Computed values

PET-OMat-S (machine-learned potential) gives a neutral Te vacancy (site 3 of 4) in a sheet of rhenium ditelluride (36-atom simulation cell, Te-rich chemical potentials) an E_form of 2.1 eV. DFT-PBEsol predicts that a substitutional Sb impurity at the S site (site 1 of 2) in AlGaS3 (R32, rhombohedral) (sublattice concentration 1/24) (remark: doubtful) has a calculated largest gap near E_F of 0.306 eV. hybrid DFT (HSE06) predicts that neutral Ga on the B site in As5BGa4 (I-4, tetragonal) (40-atom supercell) has a calculated largest gap near E_F of 1.835 eV and a calculated highest occupied to lowest unoccupied eigenvalue gap of 1.835 eV. r²SCAN+rVV10 gives a free-standing 2D crystal of Pt2S2Se4Zr (Cm, monoclinic) (number of layers: 4) a calculated min. direct gap of 1.112 eV. DFT (r2SCAN) predicts that the neutral F interstitial in CaGa4O8Sr (Imm2, orthorhombic) (28-atom supercell, referenced to the pure elements) has an E_form of -1.1 eV. HISS+SOC gives Na2PtS2 (Immm, orthorhombic) a calculated E_gap of 2.4 eV. DFT (r2SCAN) gives the (110) Ge3Ti2Zn surface (Amm2, orthorhombic) (slab thickness = 7.7 Å) a density of states N(E) averaged over approximately E_F ± 0.2 eV of 0.491 states/eV per atom. DFT (r2SCAN) gives a slab model of the (010) surface of Ca2O4V (roughly 14 angstroms thick, using the ordered phase's crystallographic axes, outermost calcium atoms replaced by lead) a largest local magnetic moment (spin contribution) of 1.005 Bohr magnetons. DFT (r2SCAN) predicts that a slab model of the (11-20) surface of gadolinium(III) oxide (~7 Å thick) has an electron affinity (EA) of 1.4 eV. HISS predicts that a neutral O vacancy (next to 1 Mn and 2 Ti) in TiMnO4 (Cccm) (36-atom cell) (remark: doubtful) has a calculated largest gap near E_F of 2.249 eV. DFT-PBEsol gives ErPd2In (Fm-3m) a lattice constant a of 6.676 Å. Experimentally, ErPd2In (Fm-3m) has a = 6.686 Å (powder X-ray diffraction). HSE06+D3(BJ) predicts that a free-standing 2D crystal of HfScTe4 (P2/m, monoclinic) (number of layers: 3) has a density of states N(E) averaged over approximately E_F ± 0.2 eV of 0.297 states/eV per atom. MACE-MPA-0 (machine-learned potential) gives the (100) surface of Tb2Ni2Sn (P4/mbm) (7.2 Å film) a surface energy γ of 1.2 J/m2. DFT-PBEsol gives the (10-10) surface of Sc2FeCo3 (P63/mmc) (8.4 Å film) a density of states N(E) averaged over approximately E_F ± 0.2 eV of 1.212 states/eV per atom, a near-E_F spin polarization of -48.49 % and a largest local magnetic moment (spin contribution) of 2.063 Bohr magnetons. DFT (LDA) gives the (010) Pb3S2Sn2Te3 surface (Cm, monoclinic) (slab thickness = 6.5 Å) (remark: doubtful: it includes the strain energy of another functional's geometry) a surface energy γ of 0.5 J/m2. hybrid DFT (HSE06) gives CoAsS (P213) a median of the optical transition energies of 4.535 eV. vdW-DF3-opt1 predicts that a slab model of the (001) surface of CdSe5Sn4 (roughly 15 Å in thickness, a {100} face of the cubic parent, outermost selenium substituted with sulfur) has a WF of 4.3 eV. DFT-PBEsol gives a neutral W vacancy (site 1 of 3) in W4Mo2C3 (Cm) (27-atom cell, from the pure elements) an E_form of 2.1 eV. PET-OMat-S (machine-learned potential) predicts that a neutral Ge vacancy (site 2 of 7) in Sn5Si2Ge7 (R3m) (42-atom cell, from the pure elements) (remark: doubtful: a label or description may not fit the structure that was computed) has an E_form of 0.0 eV. hybrid DFT (HSE06) gives the (010) CaGaLiN2 surface (P21/c, monoclinic) (slab thickness = 10.3 Å) a surface energy γ of 1.4 J/m2. PET-OMAD-S (machine-learned potential) predicts that the (110) Ga2GeSe surface (I-42d, tetragonal) (slab thickness = 10.1 Å) has a surface energy γ of 0.6 J/m2. WC gives the (110) surface of DyPtSb (F-43m) (4.6 Å film) (remark: doubtful: the cells may be in different spin or electronic states, so their differences needn't come from the stated change) a net magnetization of 1.7 μB per atom. r²SCAN+rVV10 gives the (010) carborundum surface (Amm2, orthorhombic) (slab thickness = 12.6 Å) a WF of 4.4 eV. As measured, SiC (phase not stated) has a work function of 3.5 eV (effective Richardson value, thermionic emission). hybrid DFT (HSE06) predicts that Cu2InSe2S (Cc) has a calculated E_gap of 0.0 eV.